Simulation summary

r²SCAN gives Na₂ZrGe₂O₇ in P1̄ a volume of 13.4 Å³ per atom.

r²SCAN gives UNi₄Cu in F4̄3m a volume of 13.0 Å³ per atom.

r²SCAN predicts that Ca3Pd6Ga2 in Im-3m has a volume of 19.5 Å³ per atom.

r2SCAN+rVV10 predicts that Rb₂Se₂ in P6̄2m has a volume of 38.1 Å³ per atom.

r²SCAN predicts that Ba₂UO₅ in C2/c has a volume of 18.3 Å³ per atom.

PBEsol predicts that Y₆Ni₂Cu in Immm has a volume of 23.2 Å³ per atom.

r2SCAN+rVV10 gives Ag2CdIn2Sn in R3m a volume of 23.5 Å³ per atom.

r2SCAN+rVV10 gives K₃GdBr₃Cl₃ in R3 a volume of 34.5 Å³ per atom.

r²SCAN gives TaMnPt6 in P4/mmm a volume of 15.3 Å³ per atom.

r²SCAN predicts that V₆₄Al₃₁C₃₂Sb in P6̄m2 has a volume of 11.8 Å³ per atom.

r²SCAN predicts that NiGaSi in F4̄3m has a volume of 13.8 Å³ per atom.

r²SCAN predicts that Mg₈Pd₄₀BiSb₇ in I4/mmm has a volume of 16.9 Å³ per atom.

r2SCAN+rVV10 predicts that Rb₂MgI₄ in I4/mmm has a volume of 42.5 Å³ per atom.

PBEsol gives Sc2AsSe in R-3m a volume of 19.8 Å³ per atom.

r²SCAN gives Mn₁₅Ni₁₆Bi in Fm3̄m a volume of 12.8 Å³ per atom.

r²SCAN predicts that AgGe₃₂Si₃₁ in P4̄3m has a volume of 21.4 Å³ per atom.

HSE06 gives tetragonal TlInSe2 in I4/mcm a volume of 28.9 Å³ per atom. As measured, TlInSe2 (I4/mcm) has a volume of 27.90 Å³/atom (diffraction).

r2SCAN+rVV10 predicts that Pb₄SnTe₅ in R3̄m has a volume of 33.7 Å³ per atom.

r2SCAN+rVV10 predicts that TlPm₄Te₃ in Cmmm has a volume of 31.4 Å³ per atom.

PBEsol predicts that β-Mn-type Mo₃Al₂C has a volume of 13.2 Å³ per atom.

r²SCAN predicts that CaO₃ in Aea2 has a volume of 12.1 Å³ per atom.

r²SCAN predicts that sulvanite Cu₃NbSe₄ has a volume of 22.7 Å³ per atom.

r2SCAN+rVV10 gives RbSnBr₃ in Pnma a volume of 33.4 Å³ per atom.

r2SCAN+rVV10 gives YInSe₃ in Pnma a volume of 24.4 Å³ per atom.

r²SCAN gives Cu6MoO8 in Pm-3 a volume of 10.7 Å³ per atom.

HSE06 predicts that KLiMgSe₂ in I4̄m2 has a volume of 25.4 Å³ per atom.

HSE06 predicts that chalcopyrite ZnSiAs₂ has a volume of 21.7 Å³ per atom.

r²SCAN gives Zr3CuO in Cmcm a volume of 16.4 Å³ per atom.

r2SCANh gives MgZn15Si8O32 in C2 a volume of 11.2 Å³ per atom.

r²SCAN gives CaFe₂Si₂ in I4/mmm a volume of 15.8 Å³ per atom.

r²SCAN gives AgNb₈Mo₃O₃₀(O₂) in P1 a volume of 14.2 Å³ per atom.

r²SCAN predicts that GdPd in Pm3̄m has a volume of 21.9 Å³ per atom. In experiments on GdPd (Cmcm), the volume is 22.41 Å³/atom (diffraction).